DFT results

At the r²SCAN level, A15 Nb3Sb shows a mass density of 9.03 g/cm3, an energy above the convex hull of competing phases of -140 meV/atom, a cohesive energy per atom of 5.82 eV atom⁻¹ and a total density of states (TDOS) at E_F of 0.33 per eV per atom. As measured, it has a density of 9.126 g/cm³ (β-W).
According to GGA-PBEsol, KAlTiO4 (Pnn2) has a magnetic moment per atom of 0.00 μB/atom.
According to phonons alone in PBEsol, at 300 K, tetragonal BaPd2Al2 (I4/mmm, No. 139) has an electron mean free path at room temperature of 8.5 nm.
At the HSE level, Zn2InGe2As5 (C2221) shows a theoretical bandgap of 0.92 eV.
According to r²SCAN+rVV10, averaged at 300 K, TlSbAs4S2 (Pc) has a direction-averaged hole mass of 1.18 m0.
At the r²SCAN level, orthorhombic AlF3 (Imma, No. 74) shows a magnetic moment per atom of 0.00 μB/atom.
At the r²SCAN+rVV10 level, orthorhombic C3N4 (Cmcm, No. 63) shows a mean atomic volume of 9.6 Å³ per atom.
According to r²SCAN+rVV10, rhombohedral NaVN2 (R-3m, No. 166) has a magnetic moment per atom of 0.00 μB/atom.
According to r²SCAN+D4, α-HIO3 has a mean atomic volume of 12.6 Å³ per atom. Experimentally, HIO3 (P212121) has a volume of 12.59 Å³/atom (diffraction).
According to r²SCAN, from the Fermi surface, tetragonal Ta2NbPd2 (I4/mmm, No. 139) has an average unscreened plasma frequency of 5.06 eV.
At the r²SCAN level, tetragonal BaHg2As2 (I4/mmm, No. 139) shows a ΔH_f of -0.47 eV atom⁻¹.
According to r²SCAN, orthorhombic CsBiHgSe3 (Cmcm, No. 63) has a high-frequency relative permittivity of 8.07.
According to an independent-particle absorption spectrum (r²SCAN, shifted to HSE06's gap), NaMg4AlP4 (C2/m) has an ion-clamped dielectric constant within the independent-particle approximation (IPA) of 7.36, an independent-particle birefringence Δn in the long-wavelength limit of 0.049, a long-wavelength refractive index (IPA) of 2.71, a polarization anisotropy of the absorption onset of 0.07 eV and a theoretical absorption onset relative to the band gap of 1.02 eV.
At the r²SCAN level, cubic ThNiH3 (Pm-3m, No. 221) shows a mean atomic volume of 9.7 Å³ per atom.
According to optB86b-vdW, CuAu-ordered Ga0.5Al0.5As has a mass density of 4.43 g/cm3 and an energy above the convex hull of competing phases of 4 meV/atom.
At the r²SCAN with the coupling to phonons level, tetragonal ZnInGa3 (I4mm, No. 107) shows a r2SCAN Sommerfeld coefficient of 7.32 mJ/(mol K²).
At the HSE level, monoclinic K4HfTiO6 (Cm, No. 8) shows a theoretical smallest direct gap of 5.43 eV and a theoretical band gap including spin-orbit coupling of 5.39 eV.
According to r²SCAN, CsMgH3 (P63/mmc) has a theoretical bandgap of 3.69 eV.
According to HSE, zavaritskite (BiOF) (P4/nmm) has a theoretical smallest direct gap of 4.53 eV. In experiments on it, the band gap is 3.6 eV (direct).
At the GGA-PBEsol level, S-phase MgCuAl2 shows a magnetic moment per atom of 0.00 μB/atom.
At the HSE level, rhombohedral KLi2Cu3P2 (R-3m, No. 166) shows a theoretical smallest direct gap of 0.89 eV.
According to HSE, tetragonal Mg2SnGeP4 (I-4, No. 82) has a theoretical bandgap of 2.27 eV.
According to r²SCAN with the coupling to phonons, rhombohedral Sc2Zr2MoTc7 (R3m, No. 160) has a r2SCAN Sommerfeld coefficient of 58.58 mJ/(mol K²).
At the r²SCAN level, O3-type NaCrS2 (R-3m, No. 166) (remark: the magnetic order is undecided) shows a magnetic moment per atom of 0.75 μB/atom.
According to HSE, K2Se3 (Immm) has a theoretical bandgap of 1.42 eV.
According to HSE06+D3, hexagonal GaSeBr (P63mc, No. 186) has a mean atomic volume of 26.5 Å³ per atom.
According to r²SCAN, monoclinic Li2PoO3 (C2/m, No. 12) has a ΔH_f of -1.50 eV atom⁻¹.
At the r²SCAN+rVV10 level, orthorhombic NaIO3 (Pnma, No. 62) shows a ΔH_f of -1.01 eV atom⁻¹. In experiments on it, the formation enthalpy is -0.9987 eV/atom (298.15 K, National Bureau of Standards evaluation of thermochemical measurements).
According to r²SCAN, tetragonal NiAuAl4 (I41/amd, No. 141) has a flat-surface absorptance averaged over the solar spectrum of 27 %, a localized surface plasmon resonance quality factor −ε_1/ε_2 at 633 nm of 1.95, a reflectivity at 633 nm of 75 % and a luminous transmittance in daylight (10 nm film) of 59 %.
At the GGA-PBEsol level, rhombohedral Y2Rh3Si (R-3m, No. 166) shows an Allen–Dynes logarithmic average frequency of 15.5 meV, a λ_L (clean limit) of 53 nm, a superconducting coherence length in the clean limit of 786 nm and a λ_ep⟨(ħω)²⟩ of 163 meV².
At the r²SCAN level, tetragonal K2Pd2In (P4/nmm, No. 129) (wavelength: 633, thickness: 10) shows a smallest principal value of ħω_p of 1.62 eV, an intermediate-to-maximum principal plasma frequency ratio of 1, a spectral width of the transparent region above the lowest plasmon frequency of 0.00 eV, a reflectivity at 633 nm of 61 %, a localized surface plasmon resonance quality factor −ε_1/ε_2 at 633 nm of 1.25 and a L* colour parameter of 76.
At the isotropic Eliashberg theory in PBEsol level, trigonal TlIn3Te2 (P3m1, No. 156) shows an isotropic Eliashberg T_c of 1.1 K.